First-principles data

We ran HSE06 on monoclinic ZrTi3O8 (P2/c) and found that its magnetic moment is 0.0 μB per atom.

We ran r2SCAN on orthorhombic Li2BC9 (Amm2) and found that its r2SCAN resistivity of a square wire of width 8 nm at room temperature is 18.2 uOhm cm.

We ran r2SCAN on rhombohedral InGa3BiSb3 (R3m) and found that its modulus of rigidity is 28 GPa and its Young's modulus E is 70 GPa.

We ran PBEsol on ScPtH (P4/mmm) and found that its B0 is 140 GPa.

When La8YCd (P4/m) is calculated with r2SCAN, the magnetic moment is 0.0 μB per atom.

We ran r2SCAN on trigonal Pr2HfAs2F4 (P-3m1) and found that its formation energy per atom is -3.1 eV per atom.

When hexagonal Ca2PtZn2P3 (P63/mmc) is calculated with r2SCAN, the density is 5.33 g cm⁻³, the formation energy ΔEcp relative to the most competing phases is 22 meV/atom, the cohesive energy of the solid is 3.86 eV per atom and the DOS at EF is 0.17 per eV per atom.

We ran perturbation theory (r²SCAN) on orthorhombic Sn3Te2Se (Pnma) (temperature: 900, bands: hse06, carriers: electrons, doping: 19) and found that its AMSET input high-frequency relative permittivity is 15.8.

When scheelite DyVO4 is calculated with HSE06 (remark: 4f levels left out), the computed band gap is 4.4 eV. In the lab, DyVO4 (I41/amd) shows an optical gap of 3.72 eV (roughly, at an unstated temperature, by diffuse reflectance, on a polycrystal).

We ran r2SCAN on an orthorhombic Mg2Cu6Si3(001) slab (Ibam) and found that its surface formation energy is 0.7 J/m².

We ran HSE06 on tetragonal KBeN (I4/mmm) and found that its computed band gap is 2.0 eV.

When the (010) surface of La2SiO5 (P21/c) is calculated with r2SCAN, the surface formation energy is 0.9 J/m².